Calculated properties

Within GGA-PBE, trigonal ordered Sn0.25Si0.75 (P3m1, No. 156) is found to have a lattice parameter along the a axis of 4.055 Å, a unit-cell parameter c of 6.729 Å, a calculated density of 3.517 g/cm³, an average nearest-neighbour interatomic distance of 2.437 Å, a min. Si–1NN distance of 2.375 Å and a longest Si–X distance (X = first-shell neighbor) of 2.628 Å.
Within HSE06@PBE, orthorhombic Pb2BiTaO6 (Pmm2, No. 25) is found to have a theoretical direct band gap of 2.640 eV.
Within LDA (VWN), hexagonal InVTe4 (P-6m2, No. 187) (FM) is found to have a net magnetic moment μ of 0.0 μB/atom.
orthorhombic FeIr2Sn3 (Cmmm, No. 65) was studied in MACE-MPA-0 (machine-learned potential), where its mean atomic volume equals 19 Å³ per atom.
Sc2PbTe4 (Pnma) was studied in PET-OMAD-S (machine-learned potential), where its lowest zone-centre optic mode frequency (negative when imaginary) equals 22.47 cm-1.
Within GFN1-xTB (tight binding), orthorhombic Ga2Al3P2As3 (Imm2, No. 44) ((100) biaxial strain, ε = -3%) is found to have an energy relative to the unstrained structure of 16.42 meV atom⁻¹ and an average in-plane normal stress (+ tensile, − compressive) of -4.002 GPa.
Within DFT-LDA, Nb (Im-3m) is found to have a mean atomic volume of 17 Å³ per atom. Experimentally, Nb (Im-3m) has a volume of 18.56 Å³/atom (diffraction).
Within SevenNet-l3i5 (machine-learned potential), rhombohedral LaScAl2O6 (R32, No. 155) is found to have a heat of formation of -3.2 eV per atom.
Within AM05, trigonal Mn2AsCl (P3m1, No. 156) (remark: not the ground state; doubtful: it includes the strain energy of another functional's geometry) is found to have a heat of formation of 0.2 eV per atom.
Within HSE06@PBE, trigonal lithium strontium orthosilicate (Li2SrSiO4) (P3_121, No. 152) (+1.12% [11-20]/[1-100] shear strain) is found to have a theoretical direct band gap of 6.721 eV.
Within PW91, a 2D form of nickel dioxide (NiO2) (under an in-plane biaxial strain of +1.5%) is found to have an energy relative to the unstrained structure of 5.137 meV atom⁻¹ and a mean in-plane 2D stress (positive = tensile) of 2.518 N/m.
Within optB88-vdW, orthorhombic CoVSi2 (Pmmm, No. 47) is found to have a heat of formation of -0.2 eV per atom.